Measurements on unstrained RuSi0.5Ge0.5 (alloy, P213) find a band gap of 0.2 eV (electrical transport). When Ru2GeSi [P21] (+1.5% uniaxial strain along [010], other dimensions held) is calculated with r2SCAN meta-GGA, the calculated bandgap energy is 0.16 eV.

When Ru2CoAgAl4 [R-3m] is calculated with DFT (PBE), the lattice parameter a is 4.249 Å, the length of lattice vector c is 20.90 Å, the theoretical density is 7.269 g cm⁻³ and the mean nearest-neighbour distance is 2.511 Å.

When HfGeSi4N8 [Pm] (+2.25% uniaxial strain along [010]) is calculated with RPBE, the calculated bandgap energy is 2.70 eV.

We ran PET-OMat-S (machine-learned potential) on WC-type niobium mononitride and found that its stiffness matrix element C44 is 197.3 GPa.

We ran SevenNet-0 (machine-learned potential) on Ba2Hf2O5S [I4/mmm] (-2.25% uniaxial strain along [110]) and found that its energy relative to the unstrained structure is 6.031 meV/atom and its uniaxial stress (+ tensile, − compressive) is -5.374 GPa.

We ran SevenNet-0 (machine-learned potential) on rhombohedral PbBi2HfO6 [R32] (external pressure of 6 GPa) and found that its average volume per atom is 15.6 Å³/atom.

We ran rev-vdW-DF2 on orthorhombic tin(II) selenide [Pnma] (-2.4% (100) biaxial strain) and found that its lowest q = 0 optical phonon frequency ν_opt (minus sign if imaginary) is 27.02 cm^-1.

As measured, S (Fddd) has a highest zone-centre phonon of 476.8 cm⁻¹ (vibrational spectroscopy below 20 K). When S [P3121] is calculated with DFT (PBE) (remark: without LO-TO splitting), the highest optical phonon frequency at Γ is 486 cm^-1.

We ran PBEsol+D3 on 2H-tin(IV) sulfide and found that its lowest q = 0 optical phonon frequency ν_opt (minus sign if imaginary) is 212.8 cm^-1.

When monoclinic ordered Mg0.75Zn0.25O [Cm] is calculated with DFT (PBE), the calculated smallest valence-to-conduction band gap at the same k-point is 2.480 eV.

When trigonal CaAl2Si2 [P-3m1] is calculated with r2SCAN+rVV10, the density of states within about 0.2 eV of the Fermi energy is 0.102 states/eV per atom.

We ran MACE-MPA-0 (machine-learned potential) on tetragonal SrPbHf2O6 [P4_2/mcm] and found that its ω_max(Γ) of the simulation cell is 775.3 cm^-1 and its ΔE vs. I-42m order is 6.271 meV/atom.

We ran DFT (PBEsol) on Ta2SbVO10 [Pm] and found that its CBM effective mass is 0.83 m0.

We ran SevenNet-l3i5+D3(BJ) (machine-learned potential) on rhombohedral InAlO3 [R32] (-2% (10-10) biaxial strain) and found that its energy relative to the unstrained structure is 8.602 meV/atom and its ⟨σ_∥⟩ (tension positive) is -6.497 GPa.

We ran HSE06 hybrid DFT on a sheet of Hf2TiS3Se3 and found that its electron affinity (EA) is 5.07 eV.

We ran DFT (PBEsol) on monoclinic ordered Sn0.5Si0.5O2 [P2_1/c] (external pressure of 2.5 GPa) and found that its average volume per atom is 9.7 Å³/atom.

When monoclinic Pb3ZrTi2O9 [Pm] (+1% (010) biaxial strain) is calculated with DFT (PBEsol), the average volume per atom is 13.3 Å³/atom.

Measurements on InPS4 (I-4) find a band gap of 3.44 eV. When tetragonal InPS4 [I-4] is calculated with PBE0@PBE, the calculated smallest valence-to-conduction band gap at the same k-point is 4.265 eV.

We ran revTPSS on hexagonal Ni2In (remark: doubtful: it includes the strain energy of another functional's geometry) and found that its formation enthalpy is -0.02 eV/atom.

We ran DFT (PBE) on InAl4GaN6 [P3m1] (+3% biaxial strain in the (10-10) plane) and found that its CBM effective mass is 0.31 m0.

When trigonal GaBAsSb [P3m1] is calculated with DFT (PBE), the compression modulus is 69 GPa.

When stannite Cu2HgSiTe4 [I-42m] is calculated with PBE+D3, the average volume per atom is 28.1 Å³/atom.

When trigonal CSi7 [P3m1] is calculated with GFN1-xTB (tight binding), the average volume per atom is 19.3 Å³/atom.

Experiment gives unstrained Li2O (antifluorite, Fm-3m) a highest zone-centre phonon of 520 cm⁻¹ (powder, Raman spectroscopy). We ran PBE+D3(BJ) on cubic lithia [Fm-3m] (+2% (111) biaxial strain) (remark: without LO-TO splitting) and found that its highest optical phonon frequency at Γ is 547 cm^-1.